Simulation summary

Formula  Symmetry  Case  Method  Remark  Result  expt.
zirconium titanate (ZrTiO4)  Pc, monoclinic  (010) slab, 9.8 Å thick film  DFT (LDA)  -  electron affinity 4.29 eV  -
AuFeTe2  P-3m1, trigonal  -  AM05  doubtful  electronic DOS in a window of about ±0.2 eV centered on the Fermi energy 0.864 states/eV per atom; ⟨v_F⟩ 2.812 10⁵ m/s  -
(100) CdZn2S2Se surface  Imm2, orthorhombic  7.9 Å thick film  Stillinger-Weber (force field)  -  surface energy γ 0.99 J m⁻²  -
Ba4ScSbTa2O12  P4/mmm  -  revPBE  -  electronic DOS in a window of about ±0.4 eV centered on the Fermi energy 0.123 states/eV per atom  -
copper chromium disulfide (CuCrS2)  R3m, rhombohedral  (11-20) slab, 6.9 Å thick film  DFT (PBE)  -  total magnetic moment per atom 0.75 μB per atom  -
CdHgZnTe3  P3m1, trigonal  -  DFT (r2SCAN)  -  calculated maximum bandgap in the neighbourhood of the Fermi energy 0.527 eV; calculated ε(lowest unoccupied) − ε(highest occupied) 0.527 eV  -
(11-20) TiMoC surface  P3m1, trigonal  4.5 Å thick film  DFT (PBE)  -  vacuum work function 3.53 eV  -
caesium lead fluoride (CsPbF3)  Amm2, orthorhombic  -  DFT (PBE)  -  calculated band gap 3.11 eV  -
HfZrC2  R-3m  (10-10) surface, 3.8 Å film  DFT (PBE)  -  VBM depth below vacuum 3.58 eV  -
WMoTe4  P-6m2, hexagonal  neutral hydrogen interstitial defect, 24-site supercell, all Δμ = 0 relative to the elemental phases  DFT (LDA)  doubtful: it includes the strain energy of another functional's geometry  formation energy E_f 0.16 eV  -
rutile vanadium(IV) oxide  P42/mnm, tetragonal  -  DFT (PBE)  -  total magnetic moment per atom 0.33 μB per atom  -
WTa  Cmmm  (010) surface, 13.7 Å film  DFT (PBE)  doubtful: it includes the strain energy of another functional's geometry  surface energy γ 2.70 J m⁻²  -
LaIrSi3  I4mm, tetragonal  aluminum substituting for silicon (5-fold site), doped with 16.7% aluminum  SCAN  -  electronic DOS in a window of about ±0.4 eV centered on the Fermi energy 0.297 states/eV per atom  -
CuAl3  P-3m1  (10-10) surface, 4.8 Å film  DFT (PBEsol)  -  mean nearest-neighbour (NN) spacing 2.554 Å; vertical distance between the film's topmost and bottommost nuclei 2.775 Å; minimum interatomic distance 2.489 Å  -
(001) fcc aluminium surface  -  6.0 Å thick film  DFT (PBEsol)  -  vacuum work function 4.40 eV  work function 4.41 eV (fcc, (001) face)
(11-20) Al2NP surface  P3m1, trigonal  5.2 Å thick film  PET-OMAD-S (machine-learned potential)  -  surface energy γ 0.80 J m⁻²  -
Pb3CdSn2Se6  Cmmm, orthorhombic  -  PET-OMat-S (machine-learned potential)  -  enthalpy of formation -0.50 eV/atom  -
(100) rocksalt germanium(II) telluride surface  -  12.0 Å thick film  DFT (LDA)  -  surface energy γ 0.30 J m⁻²  -
In2CS  P3m1, trigonal  -  MACE-MPA-0 (machine-learned potential)  -  c44 9.47 GPa; VRH Poisson's ratio 0.308; longitudinal sound velocity v_l (polycrystalline) 3.486 km s⁻¹; transverse wave speed c_T in a polycrystalline solid 1.835 km s⁻¹; θ_D from elastic constants 221.5 K  -
CaAl2PbSi  P3m1  -  revPBE  -  electronic DOS in a window of about ±0.2 eV centered on the Fermi energy 0.251 states/eV per atom  -
Fe3CoPdNi  Amm2, orthorhombic  -  PET-OMat-S (machine-learned potential)  -  volume 12.1 Å^3/atom  -
Mn2RuGe  F-43m, cubic  -  DFT (PBEsol)  doubtful  total magnetic moment per atom 0.50 μB per atom  -
TiSiC2  Cm, monoclinic  arsenic substituting for carbon (site 3 of 10), 1 in every 20 substituted  DFT (r2SCAN)  -  cell spin magnetic moment 1 μB; largest single-site spin moment (m_max) 0.110 μB  -
SnSiGe2  R3m  neutral Sn vacancy (site 1 of 2), 32-atom cell, from the pure elements  DFT (r2SCAN)  doubtful: it includes the strain energy of another functional's geometry  formation energy E_f 1.89 eV  -
SnSi7  P-43m, cubic  -  DFT (PBE)  -  VRH shear modulus G 53.41 GPa; aggregate Young's modulus Y (VRH) 130.6 GPa; mixing energy relative to Si and Sn in the Fd-3m structure 80.74 meV atom⁻¹  -
(10-10) hexagonal gallium monophosphide surface  -  10.0 Å thick film  HSE06@PBE  -  calculated E_g (direct) 2.251 eV  GaP (wurtzite, P63mc): band gap 2.13 eV (nanostructure, 4 K)
ScGa2AlN4  P3m1, trigonal  neutral antisite gallium on the scandium sublattice, 32-atom host supercell  DFT (PBE)  -  average outward displacement of the defect's nearest neighbors -0.080 Å; maximum host-atom displacement Δr_max 0.095 Å  -
tricobalt tetraselenide (Co3Se4)  C2/m, monoclinic  -  HSE03  -  total magnetic moment per atom 0.17 μB per atom  -
(100) columbite titanium(IV) oxide surface  -  9.0 Å thick film  Buckingham (force field)  -  surface energy γ 2.42 J m⁻²  TiO2 (rutile, P42/mnm): mean surface energy 2.2 J/m² (calorimetry)
(11-20) AlCu surface  P-6m2, hexagonal  8.3 Å thick film  DFT (r2SCAN)  -  electronic DOS in a window of about ±0.2 eV centered on the Fermi energy 0.343 states/eV per atom  -
PaN  Fm-3m  Y substituting for Pa, 1 in 27  DFT (r2SCAN)  -  substitution energy -0.28 eV  -
SnSb2Te4  R-3m, rhombohedral  -  HSEsol  -  calculated band gap 0.24 eV  -